SrCO3 (C2/m) / r²SCAN / computed lowest direct bandgap 4.989 eV
tetragonal InScYN₃ (#107), biaxially strained by -0.8% in the (001) plane / LDA / computed lowest direct bandgap 0.478 eV
Zn4As2IBr (I-4) / LDA / computed lowest direct bandgap 1.116 eV
monoclinic PbPtS₂Se (#12), in the PtGeS₂Se lattice / HSE06 (remark: doubtful: a control may not isolate what it is meant to, or may not be quite as described) / computed lowest direct bandgap 0.386 eV
cubic LiKO (#216) / rSCAN / computed lowest direct bandgap 3.135 eV
trigonal Sc₂H₂ClBr₃ (#156) / HSE06+D3 / computed lowest direct bandgap 3.848 eV
TiSiC2 (R3m) / PBEsol / computed lowest direct bandgap 1.355 eV
trigonal Cd₆SSeTe₄ (#156) / MN15 / computed lowest direct bandgap 2.010 eV
monoclinic GaScN₂ (#8) / r²SCAN / computed lowest direct bandgap 2.302 eV
rhombohedral AuRb₂Br (#166), in the Rb₂AuCl lattice / HSE06 / computed lowest direct bandgap 3.568 eV
LiPbSb (P4/nmm) / HSE06 / computed lowest direct bandgap 1.063 eV
Ga2BN2P (Imm2) / PBEsol+D3 / computed lowest direct bandgap 1.354 eV
α-CF4 (C2/c) / DD-r2SCANH / computed lowest direct bandgap 17.32 eV
hexagonal PdSrO₃ (#186) / LAK / computed lowest direct bandgap 2.311 eV
beta-cristobalite-type germanium oxide (#122), +2.4% [001] uniaxial strain, lateral dimensions fixed / DD-RSH-CAM / computed lowest direct bandgap 8.774 eV [lab value: unstrained GeO2 (rutile, P42/mnm): band gap = 4.6 eV (single crystal, spectroscopic ellipsometry)]
cubic InAuHf (#216) / optB86b-vdW / computed lowest direct bandgap 0.731 eV
trigonal Al₂GaScN₄ (#156), uniaxially strained by -1% along [0001] / HSE06 / computed lowest direct bandgap 4.407 eV
tetragonal HfSiO₄ (hafnium orthosilicate) (#119) / mBEEF / computed lowest direct bandgap 4.571 eV
wolframite-type scandium orthoniobate (#13) / HISS+SOC / computed lowest direct bandgap 6.014 eV [lab value: band gap = 4.8 eV (monoclinic wolframite-type, powder, UV-vis diffuse reflectance)]
hexagonal CsI (caesium iodide) (#194) / HSE06 / computed lowest direct bandgap 4.590 eV [lab value: CsI (Pm-3m): band gap = 6.2 eV]
orthorhombic AgNa₂Cl₃ (#71), biaxially strained by +1% in the (001) plane / r²SCAN / computed lowest direct bandgap 3.556 eV
SrGe2Te3 (P-3m1) / M06-SX / computed lowest direct bandgap 1.814 eV
cubic dicalcium stannide (#225), uniaxially strained by -2% along [001] / HSE06 / computed lowest direct bandgap 1.147 eV [lab value: unstrained Ca2Sn (PbCl2 type, Pnma): band gap = 0.9 eV]
trigonal Zn₃Cd₃S₅Te (#156) / revPBE0 / computed lowest direct bandgap 1.243 eV